Crystal; Space group; System; Theory; Remark; Result; measured
W₅V₃(110); P4/mmm; 10.9 Å slab; GAM; doubtful: it includes the strain energy of another functional's geometry; surface energy 3.77 J/m²; -
NiPSe3; R-3; sheet, 1 layer; rev-vdW-DF2; not the ground state; calculated band gap 0.00 eV; bulk NiPSe3 (C2/m): optical gap 1.2 eV
chalcopyrite copper gallium diselenide; -; point defect C_Ga, on 1 of 8 sublattice sites; HSE06; -; "calculated widest gap near the Fermi level 0.522 eV; calculated gap between filled and empty levels 0.000 eV"; undoped CuGaSe2 (chalcopyrite, I-42d): band gap 1.68 eV (300 K)
Pd₂Te₃; R-3; -; LDA; doubtful: it includes the strain energy of another functional's geometry; energy of formation -0.26 eV per atom; -
W₂Nb; Cmmm; -; r2SCAN; -; "lattice constant a 3.202 Å; lattice constant b 13.60 Å; lattice constant c 4.540 Å; density 15.47 g/cm³; mean distance to the nearest neighbour 2.762 Å; shortest distance between two atoms 2.748 Å"; -
Mg3Rh2Zn4; C2/m; (100) surface, 4.2 Å film; r2SCAN+SOC; -; work function 4.03 eV; -
HgCd₂SSe₂; I-4m2; -; Stillinger-Weber (force field); -; bulk modulus 55 GPa; -
InZrSc₂; I4/mmm; -; MACE-MPA-0 (machine-learned potential); without LO-TO splitting; top optical phonon 180 cm⁻¹; -
wolframite indium niobate; -; point defect Cd_Nb, on 1 of 4 sublattice sites; PBEsol; -; substitution energy 11.51 eV; -
VCaRbI₄Cl₂; C2; -; r2SCAN; -; "density 3.497 g/cm³; mean distance to the nearest neighbour 2.716 Å; lattice constant a 7.051 Å; lattice constant b 13.01 Å; lattice constant c 7.868 Å; β of the conventional cell 96.75 °"; -
Pd₂V; C2/m; -; AM05; -; calculated band gap 0.00 eV; -
Pd9Sn2Bi; P4/mmm; Cd substituting for Sn, 25% Cd; r2SCAN; -; "lattice constant a 4.030 Å; lattice constant c 12.09 Å; mean distance from the doped site to its 12 nearest neighbours 2.843 Å; change in volume per atom -0.294 %"; -
ordered CrSeCl₀.₅I₀.₅; Pmm2; point defect S_I, on 1 of 4 sublattice sites; SevenNet-l3i5 (machine-learned potential); doubtful: it includes the strain energy of another functional's geometry; substitution energy 0.23 eV; -
RuIrO4; Cmmm; Cl substituting for O (next to 2 Ir and 1 Ru), 1 in 16; HSE06; -; density of states within about 0.4 eV of the Fermi level 0.305 states/eV per atom; -
Ir₄FeY₂P₃; C222; point defect Ru_Ir (site 2 of 3), on 1 of 12 sublattice sites; HSE06; -; substitution energy -0.26 eV; -
W₃TeO₁₂; R-3; -; LDA; doubtful: it includes the strain energy of another functional's geometry; energy of formation -2.19 eV per atom; -
MgPb2Sn2S5; R3m; -; r2SCAN; -; energy of formation -0.73 eV per atom; -
Mn2GaGe; I4mm; (110) surface, 3.8 Å film; PBEsol; doubtful; net moment 0.19 μB per atom; -
GdS₂ (gadolinium disulfide); P2₁/c; (001) surface plane, 3.9 Å slab; HSE06; -; electron affinity 3.36 eV; -
GaAg₆Au₅(001); Immm; 11.9 Å slab; r2SCAN; -; "mean distance to the nearest neighbour 2.820 Å; distance between the film's outermost nuclei 10.21 Å; shortest distance between two atoms 2.676 Å"; -
Sc₄As₃Se; Pm-3m; -; HSEsol; -; volume 19.8 Å³ per atom; -
RuAl8; -; (100) film, about 13 Å thick ({110} on the underlying cubic axes), with Ti for the outermost Al; HSE06; -; "density of states within about 0.2 eV of the Fermi level 0.432 states/eV per atom; spin polarisation near the Fermi level -3.66 %; largest spin moment on one atom 1.142 μB"; -
Al₂ZnCu₃; Imma; -; PET-OMAD-S (machine-learned potential); -; volume 12.7 Å³ per atom; -
LiCl₂(100); P-1; 17.5 Å slab; PBEsol; -; electron affinity 4.33 eV; -
KSb; P2₁/c; -; HSE06@PBE; -; "calculated widest gap near the Fermi level 1.233 eV; calculated gap between filled and empty levels 1.233 eV"; band gap 0.9 eV
Ti6PtGe2; P-62m; neutral Pt-on-Ti antisite (6-fold site), 27-atom cell; PBEsol; -; density of states within about 0.4 eV of the Fermi level 0.928 states/eV per atom; -
MnAgO₂; C2/m; -; HSE06; not the ground state; "calculated widest gap near the Fermi level 1.786 eV; calculated gap between filled and empty levels 1.786 eV; largest spin moment on one atom 3.527 μB"; band gap 1.43 eV (powder, indirect optical transition)
Pd₃MoSe₈; R-3; -; PBEsol; doubtful; energy of mixing from PdSe2 and MoSe2 in the Pa-3 structure -60.26 meV/atom; -
WTa₂S₅Se; Cm; point defect N_S (site 3 of 3), on 1 of 20 sublattice sites; optB88-vdW; doubtful: it includes the strain energy of another functional's geometry; substitution energy 1.33 eV; -
CuPbF₄; C2/m; -; PBEsol; -; shortest distance between two atoms 1.903 Å; -
MnCd₄S₄Se; I-4; -; MACE-MPA-0 (machine-learned potential); -; lowest optical phonon at the zone centre (negative if imaginary) 50.68 cm⁻¹; -
Na4AgCl5; C2/m; Se substituting for Cl (site 2 of 3), 1 in 15; optB88-vdW; doubtful: it includes the strain energy of another functional's geometry; substitution energy 3.58 eV; -